DFT results

When Ta5Mn3 (space group P-4m2) is calculated with r2SCAN, the density is 13.53 g/cm³, the energy above competing phases is 146 meV/atom, the cohesive energy is 6.10 eV/atom and the states at Fermi level is 0.73 per eV per atom. We ran r2SCAN+rVV10 on ordered SiTe0.875S0.125 (space group R3m) and found that its shear modulus is 34 GPa and its Young's modulus is 80 GPa. We ran HSE06 on ordered Cd0.2Zn0.8S (space group P3m1) and found that its computed least direct gap is 2.57 eV. As measured, Cd0.2Zn0.8S (alloy, F-43m) has a band gap of 3.25 eV (film, 190 nm, optical absorption). We ran G₀W₀@r2SCAN on double perovskite Ca3TeO6 and found that its computed excess of the least direct gap over the band gap by G0W0, before the exciton is 0.31 eV. When Mn4RhS8 (space group C2/m) is calculated with r2SCAN, the computed band gap is 0.0 eV. When anti-ThCr2Si2-type Gd2BiO2 is calculated with r2SCAN, the shear modulus is 36 GPa and the Young's modulus is 92 GPa. We ran PBEsol, with the gap widened to HSE06's on chalcopyrite-type BeSiP2 (carriers: electrons) and found that its electronic permittivity with the gap widened to HSE06's is 8.5 and its static permittivity with the gap widened to HSE06's is 9.6. When a (01-15) slab of HfNb2C2 (space group R-3m) is calculated with r2SCAN, the work function is 4.1 eV. We ran r2SCAN+rVV10 on Rb3Y(BO3)2 (space group P-3m1) and found that its shear modulus is 18 GPa and its Young's modulus is 48 GPa. We ran r2SCAN on CaNi2Si2 (space group I4/mmm) and found that its volume is 15 Å³/atom. We ran r2SCAN+rVV10 on a (111) slab of Tl5Hg2Te5 (space group C2/m) and found that its surface energy is 0.3 J/m2. When Ta12WO33 (space group C2) is calculated with r2SCAN+rVV10, the bulk modulus is 192 GPa. When a (111) slab of Hg5Pb (space group Pmmn) is calculated with r2SCAN+rVV10, the surface energy is 0.5 J/m2. When Tl3TaO4 (space group Imm2) is calculated with r2SCAN, the net magnetic moment is 0.0 μB/atom. We ran r2SCAN+rVV10 on a (112) slab of RbTl2Sn2 (space group I4/mmm) and found that its surface energy is 0.5 J/m2. We ran r2SCAN+rVV10 on a (22-1) slab of AgCdGaTe3 (space group Cc) and found that its surface energy is 0.4 J/m2. We ran r2SCAN+rVV10 on Y5SbSe4 (space group Immm) and found that its bulk modulus is 81 GPa. We ran r2SCAN on ScMg2Ni (space group I4/mmm) and found that its phonon-limited resistivity at 300 K along the best direction in r2SCAN is 16.68 μΩ cm. We ran HSE06 on Ruddlesden–Popper Ba3Zr2O7 and found that its computed band gap is 4.7 eV. We ran r2SCAN+rVV10 on Ca2Al2S5 (space group P-3m1) and found that its bulk modulus is 44 GPa. We ran r2SCAN on Y5Au2 (space group C2/c) and found that its shear modulus is 24 GPa and its Young's modulus is 64 GPa. When BaLaCuSe3 (space group Pnma) is calculated with HSE06, with r2SCAN's spin-orbit correction, the computed band gap in the photodiode is 1.88 eV. We ran r2SCAN on a (103) slab of CaAl4 (space group I4/mmm) and found that its work function is 4.2 eV. When Pt4Si (space group P4/nmm) is calculated with r2SCAN, from the optical spectrum, the plasma energy of the free electrons is 5.49 eV. When Y4CoCu3 (space group Pmm2) is calculated with r2SCAN, the volume is 21 Å³/atom. When the (-112) surface of TiSn4O10 (space group P-1) is calculated with r2SCAN, the surface energy is 1.2 J/m2. When a (001) slab of B11 TiCu is calculated with r2SCAN, the work function is 4.5 eV. We ran PBEsol, with HSE06's band energies on MgIn2Te4 (space group I-4) and found that its weighted hole mobility, the mobility times the density-of-states mass to the power 3/2 is 46 cm²/(V s) and its hole mobility in the basal plane, where the crystal is tetragonal, trigonal or hexagonal is 86 cm²/(V s). When a (110) slab of TiSn2O6 (space group P42/mnm) is calculated with r2SCAN, the surface energy is 1.0 J/m2. We ran r2SCAN+rVV10, averaged at 300 K on wurtzite-stannite Li2CdGeS4 and found that its mean hole mass is 1.54 mₑ. When W2O5 (space group P2/m) is calculated with r2SCAN+U, the volume is 13 Å³/atom. When CaHfN2 (space group R-3m) is calculated with r2SCANh, the computed band gap is 1.5 eV.